Relaxed structures from a DFT study of Pb on Nb's site in Nb2O5 (C2/c)

They can include metastable forms and reference structures, such as a clean host or a free molecule. Learned potentials proposed many of the starting structures, and made any amorphous part.

A periodic cell (Nb19O50Pb, charge -3), relaxed in DD-RSH-CAM with forces of up to 0.14 eV/Å left:
70
Lattice="6.3972 -7.3394 0.0298 -7.8231 -2.4465 5.3619 -4.9713 -7.3394 -5.4214" pbc="T T T"
Nb -0.746 -13.443 -4.074
Nb -3.497 -11.042 -4.036
O -5.647 -7.013 -4.004
O -1.66 -10.146 -3.39
O -1.829 -15.01 -3.296
O -4.168 -9.466 -2.834
O 2.067 -11.84 -2.704
O -7.13 -9.969 -2.62
O -0.761 -7.602 -2.639
O -0.767 -12.485 -2.502
O -3.233 -11.787 -2.07
O 3.236 -9.443 -1.973
O -3.208 -7.025 -1.863
O -5.954 -12.328 -1.774
Nb -4.314 -13.293 -1.385
Nb -1.366 -10.984 -1.4
Nb -7.838 -8.491 -1.363
Nb -1.459 -6.104 -1.372
O 0.386 -10.299 -1.258
Nb -4.214 -8.52 -1.33
O -6.036 -7.91 -1.319
Nb 2.178 -6.077 -1.319
O 0.372 -5.548 -1.325
Nb 2.205 -10.956 -1.241
O -8.578 -12.064 -0.779
O -2.406 -9.427 -0.656
O 3.927 -7.038 -0.661
O -2.556 -14.386 -0.604
O -2.416 -4.563 -0.646
O -5.676 -14.252 -0.499
O -4.87 -10.03 -0.095
O 1.481 -7.671 -0.069
O -4.875 -5.133 -0.068
O 1.549 -2.775 -0.148
O -1.441 -11.935 0.087
O -7.77 -9.521 0.073
O -1.409 -7.068 0.136
O -1.454 -2.198 0.104
O -7.979 -14.476 0.167
O -10.075 -10.45 0.456
O -3.918 -12.542 0.673
O -3.928 -7.668 0.698
O 2.312 -5.264 0.697
O -3.902 -2.769 0.768
Pb -11.442 -8.497 1.06
O -6.646 -11.717 1.25
Nb -8.502 -11.081 1.265
Nb -2.115 -8.605 1.294
O -6.722 -6.72 1.298
Nb -8.526 -6.095 1.323
O -0.313 -4.233 1.25
Nb -4.925 -11.015 1.385
O -0.347 -9.192 1.442
Nb 1.5 -8.558 1.442
Nb -4.914 -6.153 1.397
Nb -2.139 -3.722 1.415
O -3.113 -10.066 2.028
O -3.076 -5.25 2.025
O -9.347 -7.511 2.143
O -5.657 -9.591 2.587
O 0.755 -7.02 2.616
O -5.542 -4.685 2.577
O -2.183 -7.563 2.783
O -8.493 -5.013 2.76
O -4.709 -7.093 3.339
O -4.647 -2.138 3.43
Nb -2.828 -10.978 4.066
Nb -2.468 -6.126 4.092
Nb -5.614 -3.695 4.084
O -7.378 -3.013 4.104

A periodic cell (Nb19O50Pb, charge -2, atomic moments summing to 0.9 μB), relaxed in r2SCAN with forces of up to 0.18 eV/Å left:
70
Lattice="6.3972 -7.3394 0.0298 -7.8231 -2.4465 5.3619 -4.9713 -7.3394 -5.4214" pbc="T T T"
Nb -0.732 -13.498 -4.055
Nb -3.539 -11.061 -4.059
O -5.565 -7.12 -4.091
Pb -3.611 -6.179 -4.045
O -1.785 -15.039 -3.367
O -1.711 -10.161 -3.419
O 2.018 -11.779 -2.875
O -4.234 -9.475 -2.915
O -0.666 -12.517 -2.491
O -7.093 -10.037 -2.543
O -0.746 -7.599 -2.523
O -3.205 -11.834 -2.045
O 3.18 -9.393 -1.981
O -3.234 -6.986 -1.855
Nb -4.332 -13.477 -1.378
O -6.058 -12.578 -1.438
Nb -1.455 -11.02 -1.376
Nb -7.823 -8.5 -1.372
Nb 2.149 -6.069 -1.365
Nb 2.102 -10.917 -1.307
O 0.327 -10.194 -1.315
Nb -4.249 -8.551 -1.337
O -6.031 -7.794 -1.336
Nb -1.431 -6.055 -1.313
O 0.367 -5.351 -1.315
O -8.803 -11.919 -0.787
O -2.436 -14.306 -0.686
O -2.438 -9.428 -0.683
O 3.927 -6.97 -0.694
O -2.453 -4.52 -0.686
O -5.047 -14.943 -0.532
O -4.957 -10.086 -0.193
O 1.438 -7.654 -0.233
O -4.967 -5.163 -0.211
O 1.424 -2.762 -0.196
O -7.787 -9.503 0.148
O -7.777 -14.422 0.167
O -1.403 -11.931 0.198
O -1.39 -7.059 0.219
O -1.428 -2.189 0.173
O -10.23 -10.327 0.523
O -3.957 -12.621 0.673
O -3.943 -7.717 0.707
O 2.417 -5.259 0.669
O -3.94 -2.789 0.714
O -6.734 -11.796 1.285
Nb -4.973 -11.082 1.345
Nb -8.548 -11.047 1.316
Nb -2.129 -8.631 1.33
O -6.745 -6.885 1.322
Nb -4.968 -6.156 1.324
Nb -8.537 -6.144 1.322
O -0.364 -4.417 1.342
O -0.347 -9.344 1.388
Nb 1.424 -8.548 1.357
Nb -2.159 -3.709 1.364
O -3.158 -10.146 2.008
O -3.147 -5.268 1.985
O -9.456 -7.64 2.066
O 0.731 -6.96 2.386
O -5.706 -9.513 2.465
O -5.656 -4.651 2.487
O -8.509 -5.111 2.841
O -2.12 -7.623 2.861
O -4.64 -6.992 3.36
O -4.664 -2.081 3.37
Nb -2.803 -6.096 4.04
Nb -5.668 -3.627 4.029
Nb -2.842 -10.959 4.06
O -1.047 -10.231 4.072
